First-principles data

DFT-r2SCAN predicts that LaScS2 (space group R-3m) (on the lattice of LaYS2) has a lowest q = 0 optical phonon frequency ν_opt (minus sign if imaginary) of 63.07 1/cm, a phonon-limited basal-plane resistivity at 300 K of 41.08 uOhm cm, a 300 K lattice-scattering resistivity along c of 35.21 uOhm cm, a λ of 0.632 and an electron mean free path (EMFP) at 300 K of 3.531 nm. N12 predicts that Pd2Al (space group C2/m) has a formation enthalpy of -0.7 eV per atom. DFT-PBEsol gives BaMg4Ga2Al (space group P4/mmm) a formation enthalpy of -0.2 eV per atom. SCAN+rVV10 predicts that FrLi3S2 (space group P-3m1) has a hole effective mass (harmonic mean over directions) of 2.554 m₀. SevenNet-0 (machine-learned potential) gives Hg2SnGeP4 (space group I-4) a bulk elastic modulus of 62 GPa. DFT-PBEsol predicts that Mg5S3SeTe (space group Imm2) (+6.75% shear strain between [100] and [010]) has a calculated Eg (direct) of 1.839 eV. DFT (LDA) gives Ni4Mn3Cu (space group Fmm2) (remark: doubtful: it includes the strain energy of another functional's geometry) a NiCu–NiMn mixing energy (Pmmn endmembers as reference) of 264.5 meV per atom. DFT-HSE06 predicts that ordered CdS0.5Te0.5 (space group Pmn21) has a longest center-to-vertex distance in the Cd coordination polyhedron of 2.835 Å. DFT-r2SCAN predicts that OsGa3 (space group P42/mnm) (+2.4% biaxial strain in the (001) plane) has a unit cell dimension a of 6.639 Å, a unit-cell parameter c of 6.615 Å, a density of 9.100 g/cm³, a mean distance to the closest neighbouring atom of 2.483 Å, a d_min(Os–first shell) of 2.480 Å and a longest center-to-vertex distance in the Os coordination polyhedron of 3.022 Å. DFT-PBEsol gives Ti6CoSe2 (space group P-62m) a ρ(300 K) of 51 uOhm cm. WC predicts that MnCo (space group Pmma) (+1% biaxial strain in the (001) plane, other dimensions held) has a near-Fermi-level density of states (DOS, window half-width ≈ 0.2 eV) of 1.022 states/eV per atom and an average band velocity magnitude at EF of 2.722 10⁵ m/s. r²SCAN+rVV10 gives SrNi2Al3 (space group P6/mmm) a near-Fermi-level density of states (DOS, window half-width ≈ 0.2 eV) of 0.772 states/eV per atom. DFT-r2SCAN gives CoNi3Ga4Ge4 (space group I-42m) a unit cell dimension a of 5.625 Å, a unit-cell parameter c of 10.88 Å, a density of 7.757 g/cm³, a mean distance to the closest neighbouring atom of 2.460 Å, a d_min(Ni–first shell) of 2.459 Å and a longest center-to-vertex distance in the Ni coordination polyhedron of 2.812 Å. rVV10 predicts that SbNS2Cl6 (space group Immm) (remark: without LO-TO splitting) has a top zone-centre optical mode of 1465 1/cm. DFT-r2SCAN predicts that Zr4InB2Se (space group P-6m2) has a cell volume per atom of 19 Å3/atom. DFT-HSE06 gives Al5P2As2Sb (space group I-4m2) a calculated VBM–CBM gap of 1.6 eV. SevenNet-0 (machine-learned potential) gives Zr3SnO8 (space group I-42m) a formation enthalpy of -2.9 eV per atom. Experiment gives SiSe2 (Ibam) a volume of 28.25 Å³/atom (diffraction). N12 gives SiSe2 (space group P6322) a cell volume per atom of 33 Å3/atom. Experimentally, unstrained Cu2Sn0.5Si0.5S3 (alloy, Cc) has a band gap of 1.4 eV. DD-PBE0 predicts that Cu4SnSiS6 (space group Cm) (-3.6% biaxial strain in the (001) plane, other dimensions held) has a calculated VBM–CBM gap of 1.3 eV. DFT-PBEsol predicts that BaTiAs2S8 (space group P-3) has a formation enthalpy of -0.7 eV per atom. DFT-r2SCAN gives NiNbAl2 (space group P4/mmm) a near-Fermi-level density of states (DOS, window half-width ≈ 0.2 eV) of 0.538 states/eV per atom, an average band velocity magnitude at EF of 4.209 10⁵ m/s, a polycrystalline shear modulus in the Voigt-Reuss-Hill approximation of 90.22 GPa, a Young's modulus E in the Hill approximation of 227.9 GPa, a C11 of 260.4 GPa and a C12 of 108.3 GPa. DFT-r2SCAN predicts that HfNi5Al4 (space group P4/mmm) has a density of 7.694 g/cm³, a mean distance to the closest neighbouring atom of 2.502 Å, a unit cell dimension a of 2.907 Å, a unit-cell parameter c of 14.80 Å and an average Hf-site bond length (14 nearest neighbors) of 2.855 Å. vdW-DF3-opt2 predicts that WGe (space group P4/nmm) has a near-Fermi-level density of states (DOS, window half-width ≈ 0.2 eV) of 0.202 states/eV per atom and an average band velocity magnitude at EF of 4.411 10⁵ m/s. DD-RSH-CAM predicts that RbNaTeCl6 (space group P312) (-3.6% uniaxial strain along [1-100], other dimensions held) has a calculated VBM–CBM gap of 5.4 eV. HSEsol gives CuBC4N4 (space group P-43m) (-1.5% uniaxial strain along [001]) (remark: without LO-TO splitting) a top zone-centre optical mode of 2380 1/cm. DFT-PBEsol predicts that Be3Zn5S5Se3 (space group P3m1) has a bulk elastic modulus of 77 GPa. DFT-r2SCAN gives Ga4CO4 (space group I-4) (+1.5% uniaxial strain along [110], other dimensions held) a lowest q = 0 optical phonon frequency ν_opt (minus sign if imaginary) of 157.4 1/cm, an average electronic part of the relative permittivity of 4.104 and a directionally averaged long-wavelength refractive index of 2.026. rVV10 predicts that ZrPtS3Te (space group P3m1) (-0.5% biaxial strain in the (0001) plane) has a lowest q = 0 optical phonon frequency ν_opt (minus sign if imaginary) of 28.11 1/cm. DFT-r2SCAN predicts that Ba3HfTi2O9 (space group P-3m1) has a formation enthalpy of -3.5 eV per atom. As measured, Zn0.5Mn0.5Se (alloy) has a bulk modulus of 55 GPa (ultrasonic). rVV10 gives MnZnSe2 (space group P-4m2) (remark: not the ground state) a bulk elastic modulus of 27 GPa. DFT-r2SCAN gives Y2RhAgAl4 (space group Amm2) a ρ(300 K) of 35 uOhm cm. DFT-HSE06 gives In3Ga2AlAs6 (space group Pmm2) a calculated VBM–CBM gap of 1.0 eV.